Simulation summary

Compound	Symmetry	Case	Theory	Remark	Result	measured
Mg₃ZnO₄	P4/mmm, No. 123	ε_biax = -0.8% in the (001) plane	GGA-PBEsol	-	Hill-averaged shear modulus GH 112.5 GPa; Young's modulus E in the Hill approximation 277.3 GPa; elastic modulus C11 344.2 GPa; elastic modulus C12 78.91 GPa; elastic modulus C13 108.4 GPa	-
rocksalt zirconium monocarbide	-	-	WC	-	DOS within ~0.4 eV of EF 0.165 states/eV per atom	-
GaAlN2	P3m1	+2.4% biaxial strain in the (0001) plane, other dimensions held	HSE06@PBE	-	theoretical band-gap energy 3.8 eV	-
beta-MoB2	R-3m	+1.5% biaxial strain in the (0001) plane	GGA-PBEsol	-	cell volume per atom 9 Å3/atom	unstrained MoB2 (P6/mmm): volume = 8.36 Å³/atom (diffraction)
rutile SnO2	P42/mnm	-3% biaxial strain in the (001) plane	GGA-PBEsol	-	elastic modulus C33 410.2 GPa; elastic modulus C44 101.9 GPa; energy difference ΔE with respect to the unstrained lattice 21.63 meV atom⁻¹; direction-averaged in-plane stress σip (positive for tension) -9.449 GPa; Poisson's ratio (Voigt–Reuss–Hill average) 0.331	unstrained SnO2 (P42/mnm): C44 = 103.1 GPa (single crystal, 300 K), Poisson's ratio = 0.29 (single crystal, Voigt-Reuss-Hill average of ultrasonic elastic constants); unstrained SnO2 (cassiterite (rutile structure), P42/mnm): C33 = 449.6 GPa (298 K)
CaGaSiH	P3m1, No. 156	ε_biax = +1.5% in the (0001) plane	PBEsol+D3	-	theoretical band-gap energy 0.0 eV	-
KYTe₂	R3̄m, No. 166	-	LDA	-	E_f -1.4 eV/atom	-
Li₂F	P3̄m1, No. 164	-	r²SCAN	doubtful	c-axis ρe-ph at 300 K 133.9 micro-ohm cm; λep 0.183	-
NaNO2	Imm2	-1% biaxial strain in the (010) plane	LDA	-	average electron effective mass 2.46 m0	-
VAs	P63/mmc	-	GGA-PBEsol	-	volumetric mass density 7.119 g/cc; avg. NN distance rNN 2.475 Å; cell parameter a 3.222 Å; lattice parameter c 6.532 Å; ⟨dNN⟩ (As site, 6-fold coordination) 2.475 Å	VAs (Pnma): density = 6.28 g/cm³
cesium peroxide (CsO)	Immm, No. 71	ε_biax = +1.2% in the (001) plane	GGA-PBEsol	without LO-TO splitting	highest phonon wavenumber at q = 0 (without LO–TO splitting) 834 cm^-1	unstrained CsO (Immm): highest zone-centre phonon = 742 cm⁻¹ (by Raman scattering)
Ta₂VWC₂	P3m1, No. 156	-	GGA-PBEsol	-	elastic modulus C33 495.8 GPa; elastic modulus C44 116.9 GPa; direction-averaged Drude plasma frequency 4.386 eV; free-carrier plasma energy in the ab plane 4.280 eV; unscreened plasma frequency along c 4.593 eV; directionally averaged resistivity–mean free path product 12.93 10⁻¹⁶ Ω m²	-
calcium fluoride (CaF₂)	Fm3̄m, No. 225	ε_biax = +1.5% in the (001) plane	PET-OMat-S (machine-learned potential)	-	cell volume per atom 14 Å3/atom	unstrained CaF2 (Fm-3m): volume = 13.58 Å³/atom (diffraction)
AlBN₂	P4̄m2, No. 115	ε_biax = +1.5% in the (001) plane	GW (G0W0@PBE)	-	theoretical min. direct gap 4.404 eV	-
InGaN₂	P3m1, No. 156	-	LDA	-	E_f -0.4 eV/atom	-
rock-salt TiN	Fm-3m	at 4.5 GPa	RPBE	-	DOS within ~0.2 eV of EF 0.433 states/eV per atom; average electron speed at the Fermi level 6.880 10⁵ m/s; direction-averaged Drude plasma frequency 7.600 eV; directionally averaged resistivity–mean free path product 6.076 10⁻¹⁶ Ω m²	TiN (Fm-3m) at ambient pressure: plasma energy = 7 eV